[PBEsol] L10 NiFe (P4/mmm, no. 123), +2.4% uniaxial deformation along [001], cell otherwise fixed: net magnetic moment μ = 1.60 μB per atom; vs measured: unstrained NiFe (alloy, Fm-3m): saturation moment per atom = 1.64 μB (magnetic induction)
[PBEsol] Sn2Co3Ni6Pd (P-3m1, no. 164), lattice fixed to that of PdNi6Au3Sn2: net magnetic moment μ = 0.56 μB per atom
[LDA] Hg2U (P6/mmm, no. 191): net magnetic moment μ = 0.99 μB per atom
[WC] Cu3CaO4 (Cmmm, no. 65): net magnetic moment μ = 0.00 μB per atom
[r2SCAN] Co3AsO8 (R-3m), at 5 GPa: net magnetic moment μ = 0.17 μB per atom
[LDA] Ni2FeB (Pnma, no. 62), (001)-plane biaxial strain: +0.5%: net magnetic moment μ = 0.66 μB per atom
[r2SCAN] Lu2NiO4 (Fmmm): net magnetic moment μ = 0.00 μB per atom
[r2SCAN] GaFeO4 (I41md, no. 109), (001)-plane biaxial strain: +1.6%: net magnetic moment μ = 0.00 μB per atom
[r2SCAN] Sn2InFe3 (P6/mmm, no. 191), at a pressure of 8 GPa: net magnetic moment μ = 0.00 μB per atom
[PBEsol] beta-ZnCePO, (10-10)-plane biaxial strain: -0.75%: net magnetic moment μ = 0.25 μB per atom
[PBEsol] InPdMn2 (F-43m, no. 216): net magnetic moment μ = 0.11 μB per atom; vs measured: saturation moment per atom = 0.115 μB (polycrystal, 2 K, SQUID magnetometry)
[r2SCAN] L10 PtCo, +0.5% axial strain in the [001] direction: net magnetic moment μ = 1.22 μB per atom; vs measured: unstrained PtCo (P4/mmm): net moment = 1.2 μB/atom
[DD-r²SCANH] BiMn2Na3O6 (C2, no. 5), biaxially strained by +2.25% in the (001) plane, cell otherwise fixed: net magnetic moment μ = 0.00 μB per atom
[HSE06] NdSH (P4/nmm, no. 129): net magnetic moment μ = 1.00 μB per atom
[PBEsol] Co13Cr3 (Amm2, no. 38) (remark: doubtful): net magnetic moment μ = 0.68 μB per atom
[MS-B86bl] Pd2Co (Immm, no. 71), (001)-plane biaxial strain: +1.5%: net magnetic moment μ = 0.89 μB per atom
[r2SCAN] RuCo3Eu2Si4 (C222, no. 21), +1% axial strain in the [010] direction: net magnetic moment μ = 1.37 μB per atom
[rev-vdW-DF2] vanadium ditelluride (P63mc, no. 186), at a pressure of 1 GPa (remark: doubtful): net magnetic moment μ = 0.24 μB per atom
[MS-B86bl] BiNiPd6 (P4/mmm, no. 123): net magnetic moment μ = 0.18 μB per atom
[mTASK] tetramanganese nitride (Pm-3m, no. 221): net magnetic moment μ = 2.54 μB per atom; vs measured: saturation moment per atom = 0.2 μB (0 K)
[LDA] CrPTe3 (C2/m), +1% biaxial strain in the (001) plane: net magnetic moment μ = 0.54 μB per atom
[LDA] Mn2CoGe (F-43m), at 16 GPa: net magnetic moment μ = 0.74 μB per atom; vs measured: Mn2CoGe (F-43m) at ambient pressure: saturation moment per atom = 0.7475 μB (polycrystal, 5 K, SQUID)
[PBEsol] FeNaH3 (P63/mmc, no. 194), two-up, two-down spin sequence: net magnetic moment μ = 0.00 μB per atom
[PBEsol] Ni6MnTa (P4/mmm, no. 123): net magnetic moment μ = 0.54 μB per atom